1. AlGa3P4 (No. 156): PET-OMat-S (machine-learned potential) softest optical mode frequency at q = 0 (negative if unstable) 62.30 cm-1
2. half-Heusler HfRhAs: MS2 calculated direct gap E_g,dir 0.479 eV
3. TiMoRh3Co3 (No. 115): SevenNet-0 (machine-learned potential) VRH shear modulus G 44.88 GPa, Hill Young's modulus E_H 125.6 GPa, single-crystal elastic constant C11 238.3 GPa, single-crystal elastic constant C12 194.5 GPa, single-crystal elastic constant C13 191.0 GPa, single-crystal elastic constant C33 236.0 GPa
4. Na2InAlSeS3 (No. 1): r²SCAN largest normal-mode wavenumber at the simulation cell's Brillouin-zone center 444.3 cm-1, ΔE_mix vs. I-4 Na2InAlSe4 and I-4 Na2InAlS4 1.120 meV atom⁻¹
5. K3BAsP (No. 9): GGA-PBEsol static dielectric constant 9.6
6. SnTe (No. 62), biaxially strained by -2% in the (100) plane: r2SCAN+rVV10 softest optical mode frequency at q = 0 (negative if unstable) 20.37 cm-1
7. MgZn3O4 (No. 215): GGA-PBEsol D_calc 4.986 g/cm³, mean nearest-neighbor separation 1.970 angstrom, unit-cell parameter a 4.559 angstrom, mean nearest-neighbour (NN) distance of zinc for a coordination number of 4 1.977 angstrom, mean nearest-neighbour (NN) distance of magnesium for a coordination number of 4 1.965 angstrom
8. TiMoGeC3 (No. 156), biaxially strained by +0.8% in the (0001) plane: GGA-PBEsol average DOS within approximately ±0.4 eV of the Fermi level 0.198 states/eV per atom, E(ε) − E(0) 1.846 meV atom⁻¹, mean in-plane stress (negative in compression) 2.852 GPa
9. Zn3Si (No. 194), using the Cu3Si cell parameters: HSE12s calculated energy band gap 0.00 eV
10. SnPbGe2 (No. 26), (001) biaxial strain, ε_∥ = +1.6%, ε_⊥ = 0: r2SCAN+rVV10 calculated energy band gap 0.00 eV
11. B4AlSb3As2 (Imm2), +2.25% uniaxial strain along [001], other dimensions held: HSE calculated energy band gap 0.00 eV
12. La2Ge2Se (No. 166), applied [0001]–[11-20] shear of +0.75%: GGA-PBEsol softest optical mode frequency at q = 0 (negative if unstable) 93.59 cm-1
13. TiZr3Pd2 (P4mm): r²SCAN unit-cell parameter a 3.268 angstrom, unit cell dimension c 10.68 angstrom, D_calc 7.778 g/cm³, mean nearest-neighbor separation 2.847 angstrom, mean nearest-neighbour (NN) distance of titanium for a coordination number of 14 3.055 angstrom
14. Al5P2AsBi2 (No. 5): r²SCAN cell volume per atom 25.0 Å3/atom
15. MnMgC2O6 (No. 148): rMGGAC highest spin moment of any atom 4.629 μ_B
16. Hf2AgIn (No. 123): PET-OMat-S (machine-learned potential) VRH shear modulus G 40.89 GPa, Hill Young's modulus E_H 108.7 GPa, single-crystal elastic constant C11 136.6 GPa, single-crystal elastic constant C12 90.43 GPa, single-crystal elastic constant C13 86.68 GPa, single-crystal elastic constant C33 150.4 GPa
17. PbSiO4 (No. 65): N12 cell volume per atom 10.6 Å3/atom
18. ullmannite-type IrSbS: HSE calculated direct gap E_g,dir 2.341 eV
19. ZnAg3 (No. 47): HSE average DOS within approximately ±0.2 eV of the Fermi level 0.213 states/eV per atom, ⟨v_F⟩ 13.11 10⁵ m/s
20. InGaSSe (No. 186): HSE06+D3 calculated direct gap E_g,dir 1.653 eV
21. Na2SnF6 (No. 162): GGA-PBEsol single-crystal elastic constant C33 67.90 GPa, single-crystal elastic constant C44 31.97 GPa, Poisson's ratio (Voigt–Reuss–Hill average) 0.274, speed of sound (longitudinal, polycrystalline) 4.410 km/s, shear sound speed (polycrystalline) 2.459 km/s, Debye characteristic temperature from elastic data 339.8 K
22. ScRhPd2 (P4/mmm): GGA-PBEsol softest optical mode frequency at q = 0 (negative if unstable) 141.5 cm-1
23. CoSn (No. 11): HSE average DOS within approximately ±0.2 eV of the Fermi level 0.508 states/eV per atom, ⟨v_F⟩ 4.375 10⁵ m/s
24. MoSSe (No. 8): evGW0@r2SCAN calculated energy band gap 1.36 eV [experiment: MoSSe (P3m1): band gap 1.96 eV (film, 1 layer, 13 K, scanning tunnelling spectroscopy)]